ZnTi5N6 (C2/m) by r2SCAN → volume 9.5 Å³ per atom
HgV4Te8 (F-43m, no. 216) by r²SCAN+rVV10 → volume 26.7 Å³ per atom
Cs2Np2SeS3 (P3m1, no. 156) by r²SCAN+rVV10 → volume 31.2 Å³ per atom
La2Pt2Ga (Cmmm, no. 65) by r2SCAN → volume 24.2 Å³ per atom
KTlGe2Cl6 (C2/c, no. 15) by r²SCAN+rVV10 → volume 28.9 Å³ per atom
barium bromate (Ba(BrO3)2) (C2/c, no. 15) by r2SCAN → volume 18.2 Å³ per atom [experiment: volume 17.99 Å³/atom (diffraction)]
C3H5N5O6 (P-1, no. 2) by r²SCAN+rVV10 → volume 9.4 Å³ per atom [experiment: volume 9.84 Å³/atom (173 K, diffraction)]
Sr2AgF8 (Immm, no. 71) by r2SCAN → volume 13.2 Å³ per atom
C10H12CuN6S2 (P21/c) by r²SCAN+rVV10 → volume 10.6 Å³ per atom
Co3Zn5 (Cmmm, no. 65) by r2SCAN → volume 12.5 Å³ per atom
La3B4 (Immm, no. 71) by r2SCAN → volume 19.7 Å³ per atom
YScZn2 (P4/mmm, no. 123) by r2SCAN → volume 20.5 Å³ per atom
C17H9Cl2NO3Zn (P-1, no. 2) by r²SCAN+rVV10 → volume 10.8 Å³ per atom
SrLa4Se5 (I4/mmm) by r²SCAN+rVV10 → volume 28.4 Å³ per atom
Ba2TeI (R-3m, no. 166) by r²SCAN+rVV10 → volume 42.3 Å³ per atom
MgPd2Au6 (P42/mnm) by r2SCAN → volume 16.7 Å³ per atom
LiLaNiSn (F-43m, no. 216) by r2SCAN → volume 19.5 Å³ per atom
BaMgRh2 (R-3m, no. 166) by r2SCAN → volume 25.0 Å³ per atom
Sc2Pt2Sn (C2/c, no. 15) by r2SCAN → volume 19.2 Å³ per atom
SrPdPt2Si2 (P-3m1, no. 164) by r2SCAN → volume 18.5 Å³ per atom
BaRh4O8 (R-3m, no. 166) by r2SCAN → volume 15.3 Å³ per atom
RhPd8 (I4/mmm, no. 139) by r2SCAN → volume 14.9 Å³ per atom
PbCuScSeS2 (Cmcm) by r2SCAN → volume 21.1 Å³ per atom
Hf2ZrPd4Sb4 (Pm, no. 6) by r2SCAN → volume 20.8 Å³ per atom